Crystal  Symmetry  System  Theory  Remark  Result  experiment
PtRu  Pmma  with the lattice vectors of RuRh  HSEsol  -  computed band gap Eg 0.0 eV  -
Ga₂MgGeN₄  I4̄2m  with the lattice vectors of MgGa₂SnN₄  TM  -  computed lowest direct bandgap 1.574 eV  -
cinnabar-type HgSe  P3221  -  rVV10  -  enthalpy of formation -0.1 eV atom⁻¹  HgSe (sphalerite, F-43m): formation enthalpy -59.413 kJ/mol (298 K)
Ag₇Ir  Fm3̄m  -  HSE06  -  V/N 17 Å3/atom  -
ScHf2Ir3  P4/mmm  -  PET-OMAD-S (machine-learned potential)  -  lowest ω_opt(Γ) (< 0 if imaginary) 59.75 cm-1  -
pyrochlore Lu2Ti2O7  Fd-3m  +1% biaxial strain in the (001) plane, other dimensions held  HSE06  -  computed lowest direct bandgap 4.284 eV  -
TiNiCo4  F-43m  -  PBEsol  -  total magnetic moment per atom 0.9 μB per atom  -
copper nitride  Pm3̄m  +1.5% isotropic strain within the (001) plane  PET-OMat-S (machine-learned potential)  without LO-TO splitting  highest optical phonon frequency at Γ 665 cm-1  Cu3N (cubic anti-ReO3, Pm-3m): highest zone-centre phonon 629.1 cm⁻¹ (film, FTIR reflectivity and transmissivity)
Fe4Co5  I4/mmm  -  HISS  doubtful: the cell isn't fully relaxed  computed band gap Eg 0.0 eV  -
SnPbSSe  P2/m  -  GAM  -  Debye temperature from elastic constants 219.8 K  -
MoNa₂Br₆  R3̄  -3% [112̄0] uniaxial strain  HSE06  doubtful  computed band gap Eg 1.1 eV  -
Cu₃V  Fm3̄m  -  SevenNet-l3i5 (machine-learned potential)  without LO-TO splitting  highest optical phonon frequency at Γ 256 cm-1  -
AlIrRuTi  F4̄3m  -  PBEsol  -  enthalpy of formation -1.0 eV atom⁻¹  -
Y2Ge2O7  C2/m  -  HSE06  -  computed lowest direct bandgap 5.901 eV  -
ZnPbS₂  Pmn2₁  at 4 GPa  rVV10  -  V/N 22 Å3/atom  -
NbZrGe₂Sb₂  P4mm  -  r2SCAN  -  V/N 20 Å3/atom  -